Calculated properties

compound; symmetry; case; theory; remark; result; experiment
cubic MoO₂; Fd3̄m; (001) facet, 6.1 Å thick; BLYP; -; surface formation energy 0.3 J m⁻²; -
rhombohedral GeSe; -; (112̄0) facet, 7.8 Å thick; PBE; -; IP 4.7 eV; GeSe (orthorhombic layered, Pnma): ionisation energy = 5.48 eV (XPS)
monoclinic ordered Ge₀.₅Si₀.₅O₂; C2; -; PBEsol; -; formation energy from the elements -2.3 eV per atom; -
monoclinic ordered BiSbS₁.₅Te₁.₅; Cm; (010) facet, 8.3 Å thick; PBEsol; -; surface formation energy 0.3 J m⁻²; -
hexagonal CSi; P6₃/mmc; neutral C vacancy, 48-atom supercell; optB88-vdW; doubtful; density of electronic states g(E) within roughly 0.4 eV on either side of the Fermi level 0.051 states/eV per atom; -
monoclinic GeSiSn; Pm; neutral antisite Sn on the Si sublattice (next to 2 Ge, 1 Si and 1 Sn), 24-atom supercell, referenced to the pure elements; PBE; doubtful; energy of formation 0.1 eV; -
orthorhombic ordered Cd₀.₂₅Mg₀.₇₅S₀.₅Se₀.₅; Cmm2; -; PET-OMat-S (machine-learned potential); -; Debye temperature from elastic constants 256.8 K; -
WSeTe; -; sheet; PBE0@PBE; doubtful; IP 5.8 eV; -
monoclinic Cd₂Mg₂O₅SZn₂; Cm; -; SevenNet-l3i5 (machine-learned potential); -; "Hill shear modulus 28.38 GPa; VRH Young's modulus 77.25 GPa; highest phonon frequency at q = 0 for the cell used in the calculation 584.6 cm^-1; formation energy referenced to the Cmc21 phases of MgCdZnO₃ and MgCdZnS₃ 84.98 meV per atom"; -
CuSO4; Cmcm; -; PBE+U; -; maximum spin magnetic moment on a single atom 0.767 μ_B; CuSO4 (CuSO4 type, Pnma): ordered moment = 0.8 μB (for Cu, neutron diffraction)
monoclinic Cu₃Ni₂; C2/m; -; PBE; -; minimum optical phonon frequency ω_min at the Γ point (imaginary modes negative) 163.3 cm^-1; -
trigonal AlGa₂P₂Sb; P3m1; (112̄0) facet, 6.0 Å thick; PBEsol; -; IP 5.1 eV; -